First-principles data

[PBEsol] AgAl₃As₂Se₂ in P4̄m2 (remark: doubtful): ε(0) = 10.5
[PBEsol] K2TlCl3 in Immm, +0.5% biaxial strain in the (100) plane: lowest zone-center optical phonon frequency (negative if imaginary) = 46.24 cm^-1
[PBEsol] CsRbAgSb in Ama2, +3% biaxial strain in the (001) plane, other dimensions held (remark: without LO-TO splitting): maximum zone-center phonon frequency (no LO-TO splitting) = 182 cm^-1
[PBEsol] CuGa₃Sc₂ in P3m1 (remark: without LO-TO splitting): maximum zone-center phonon frequency (no LO-TO splitting) = 266 cm^-1
[HSE06] KRbLaYTe4 in P2/m, +1.6% biaxial strain in the (001) plane: calculated direct gap E_g,dir = 2.250 eV, strain energy = 3.354 meV atom⁻¹, mean biaxial stress (tension positive) = 0.855 GPa
[r2SCAN+rVV10] BaCrF₆ in R3̄m, +0.5% biaxial strain parallel to (0001): volume = 13.7 Å³/atom; vs lab value: unstrained BaCrF6 (R-3m): volume = 13.83 Å³/atom (diffraction)
[MACE-MPA-0 (machine-learned potential)] AgAlCaZn₂ in Imm2: volume = 20.2 Å³/atom
[r2SCAN] Cu2HgSiSeS2Te in Cm, -0.5% uniaxial strain along [100]: volume = 22.1 Å³/atom
[SCAN+rVV10] CuPtW in P4/nmm (remark: doubtful: it includes the strain energy of another functional's geometry): enthalpy of formation = -0.20 eV/atom
[PBEsol] SnO₂ (tin(IV) oxide) in P3₂21: elastic stiffness c11 = 12.85 GPa, elastic stiffness c12 = 13.37 GPa, elastic stiffness c13 = 7.37 GPa, elastic stiffness c33 = 40.50 GPa, elastic stiffness c44 = 0.32 GPa
[PET-MAD-S 1.6 (machine-learned potential)] BaBiBS4 in C2/m: volume = 25.7 Å³/atom; vs lab value: volume = 24.76 Å³/atom (293 K, diffraction)
[PBEsol] CsRb3S2 in P-4m2: enthalpy of formation = -1.05 eV/atom